Computed values

In the lab, GaAlO3 (alloy, R-3c) shows a band gap of 6.45 eV (film, XPS energy-loss onset). HSE06@PBE gives the monoclinic GaAlO3(100) surface (5.8 Å film) a computed smallest direct gap of 4.923 eV.
HSE06@PBE predicts that the (11-20) surface of GaAlAs2 [P3m1] (6.1 Å film) has a computed smallest direct gap of 1.633 eV.
When bulk LaLuO3 (perovskite, Pnma) is measured, the optical gap is 5.6 eV. HSE06@PBE predicts that a (11-20) slab of LaLuO3 (lanthanum lutetium oxide) [P3m1] (7.5 Å film) has a computed smallest direct gap of 4.646 eV.
PBE+D2 predicts that the (001) surface of Mg3Zn2O5 [Immm] (22.7 Å film) has a computed smallest direct gap of 1.351 eV.
HSE06@PBE predicts that Ag1 Ga1 Se1 Te1 [Cc] has a computed smallest direct gap of 1.118 eV.
In experiments on Al0.8Ga0.2Sb (alloy, F-43m), the band gap is 1.49 eV (300 K, cast ingot, p-type 8.6e17 to 2.8e18 cm-3, optical). PBE+D3(BJ) gives the (11-20) surface of GaAl4Sb5 [R3m] (4.3 Å film) a computed smallest direct gap of 1.506 eV.
Experimentally, BN (hexagonal (h-BN), P63/mmc) has a smallest direct gap of 6.4 eV (film, 300 K, photocurrent spectroscopy). HSE06@PBE predicts that a 2D form of BN (boron nitride) [P-6m2] (2 layers) has a computed smallest direct gap of 5.925 eV.
In the lab, bulk Bi2Se2Te (alloy, R-3m) shows a band gap of 0.25 eV (ARPES at 10-80 K). HSE06@PBE predicts that a 2D form of skippenite (Bi2Se2Te) [R-3m] (3 layers) has a computed smallest direct gap of 1.246 eV.
HSE06@PBE predicts that the ordered Ga0.2Al0.8P(100) surface [Imm2] (5.8 Å film) has a computed smallest direct gap of 1.284 eV.
In the lab, bulk HfO2 (monoclinic, P21/c) shows a smallest direct gap of 5.61 eV (powder, 300 K, diffuse reflectance). PBE predicts that the cotunnite hafnium oxide(001) surface (6.5 Å film) has a computed smallest direct gap of 4.026 eV.
GLLB-SC predicts that a 2D form of C2 Fe1 N2 Te2 [C2/m] (1 layer) has a computed smallest direct gap of 2.015 eV.
In the lab, TiO2 (anatase, I41/amd) shows a smallest direct gap of 3.98 eV (experiment quoted from earlier work). PBE gives TiO2 (titanium dioxide) [P3121] a computed smallest direct gap of 3.433 eV.
HSE06@PBE predicts that Nb1 O5 Ta1 [Pmn21] has a computed smallest direct gap of 4.694 eV.
GLLB-SC gives the ordered Mg0.5Hg0.5S(11-20) surface [R3m] (4.1 Å film) a computed smallest direct gap of 4.701 eV.
Measurements on bulk SiP2 (Pbam) find an optical gap of 1.89 eV (300 K, optical absorption). HSE06 gives a 2D form of SiP2 (silicon diphosphide) [Pbam] (3 layers) a computed smallest direct gap of 1.541 eV.
vdW-DF-cx predicts that the Ga2 N1 P1(11-20) surface [R3m] (3.5 Å film) has a computed smallest direct gap of 2.460 eV.
PBEsol predicts that a film, in (11-20) orientation, of YAlO3 (yttrium orthoaluminate) (about 8 Å thick (on the ordered crystal's own axes)) has a computed smallest direct gap of 3.987 eV.
PBE predicts that HfSn2S6 [C2/m] has a computed smallest direct gap of 0.978 eV.
PBE predicts that ordered Si0.5Ge0.5 [P-3m1] (remark: doubtful: the gap is so narrow that the bands may be crossed or inverted) has a computed smallest direct gap of 0.026 eV.
r2SCAN gives As1 In3 P1 Sb1 [Cm] (remark: doubtful: the gap is so narrow that the bands may be crossed or inverted) a computed smallest direct gap of 0.102 eV.
r²SCAN+rVV10 gives Cl6 Ge1 Zn1 [C2] a computed smallest direct gap of 2.928 eV.
In the lab, bulk KF (Fm-3m) shows an optical gap of 9.8 eV (lowest absorption peak). PBEsol gives the B1 potassium fluoride(001) surface (10.6 Å film) a computed smallest direct gap of 5.345 eV.
In experiments on bulk Ta2O5 (Amm2), the band gap is 4.0 eV (powder, diffuse reflectance). PBE gives the (010) surface of Ta2O5 [Pmmn] (6.5 Å film) a computed smallest direct gap of 2.838 eV.
In the lab, AlAs (zincblende, F-43m) shows a smallest direct gap of 2.95 eV (300 K). GLLB-SC predicts that wurtzite aluminum arsenide has a computed smallest direct gap of 3.139 eV.